First-principles data

r²SCAN run on Ca₃PdN (001) (space group Pnma, orthorhombic) finished: surface energy σ = 0.8 J m-2
HSE06, as a correction to r2SCAN+rVV10 run on SbSiTe₃ (0001) (space group R3̄, rhombohedral) finished: ionization energy I from DFT-HSE06 = 4.37 eV, EA (HSE06) = 3.66 eV
r²SCAN run on V₆CoNi (210) (space group Pm3̄, cubic), spin-paired calculation finished: WF = 4.2 eV
r²SCAN run on PbTi₂O₆ (311) (space group Pbcn, orthorhombic) finished: surface energy σ = 1.0 J m-2
r²SCAN run on Sm₈Pd₇ZnSb₁₆ (space group I4̄m2, tetragonal) (remark: 4f moments left out) finished: magnetic moment per atom = 0.0 μB/atom
r2SCAN+rVV10 run on Cu₂CdSnTe₂S₂ (011) (space group Fmm2, orthorhombic) finished: surface energy σ = 0.5 J m-2
r2SCAN+U run on Ti₂VO₄ (space group P1̄, triclinic) finished: incompressibility = 148 GPa
HSE06 run on Bi3SbTe6 (space group P21/m) finished: computed minimum vertical gap between the valence and conduction bands = 1.00 eV
r²SCAN run on Nb₂WMo (space group Fm3̄m, cubic) finished: V/N = 17 Å³/atom
r2SCAN+rVV10 run on α-Al2O3 (space group R-3c), (01-15) surface finished: surface energy σ = 2.5 J m-2 [experiment: Al2O3 (R-3c): mean surface energy 1 J/m² (from equilibrium with liquid nickel, sessile drop)]
r²SCAN run on DyRh₂Ge₂ (space group I4/mmm, tetragonal) finished: modulus of elasticity in shear = 72 GPa, Young's modulus = 185 GPa
r²SCAN run on Sc2MgCu3 (space group P4/mmm) (remark: 65% if the elements aren't told apart) finished: percentage of total facet area from the dominant form in the equilibrium morphology = 36 %
r2SCAN+rVV10, without spin-orbit coupling, averaged at 300 K, over all directions run on pyrochlore Ho₂Mn₂O₇ finished: avg. mh* = 2.22 m_e
HSE06 with spin-orbit coupling where it matters, at 300 K run on Ti₃SnO₈ (space group P2, monoclinic) finished: HSE06 electron DOS mass = 1.61 m_e
LDA run on Er₃CuAl₃Si₂ (space group P6̄2m, hexagonal) (remark: 4f moments left out) finished: magnetic moment per atom = 0.0 μB/atom
r²SCAN run on Ti₂MoPb (space group P4/mmm, tetragonal) finished: V/N = 18 Å³/atom
r²SCAN run on elpasolite Rb₂NaYF₆ finished: modulus of elasticity in shear = 23 GPa, Young's modulus = 58 GPa
r²SCAN run on MnFe₂Co₃ (110) (space group P4/mmm, tetragonal), slab: large finished: Ead of S using r²SCAN = -2.77 eV
r²SCAN run on Fe₄Ir (001) (space group I4/m, tetragonal) finished: WF = 4.0 eV
r²SCAN run on Ti₃Pd (space group P4/mmm, tetragonal), spin-paired calculation finished: calculated density = 6.49 g/cm^3, cohesive energy (E_coh) = 4.76 eV atom⁻¹, DOS at the Fermi level = 1.505 per eV per atom
r2SCAN+DMFT at 1000 K run on Ni₂FeO₄ (space group Fd3̄m, cubic), double counting: following, kelvin: 1000 finished: spectral weight on magnetic ions normalised to the total at the poorer edge of the DMFT energy gap, assigned 0 if there is no gap or a broad band sets it = 0.00 %
r²SCAN run on Co₁₀SnB₃ (space group Fm3̄m, cubic) finished: incompressibility = 222 GPa
r²SCAN run on Mg₃₁PtC₄₈ (space group Cm, monoclinic) finished: E_form = 0.1 eV atom⁻¹
DD-r2SCANH with spin-orbit coupling run on chalcopyrite CdSnP2 (space group I-42d) finished: computed band gap = 1.3 eV [experiment: band gap 1.17 eV]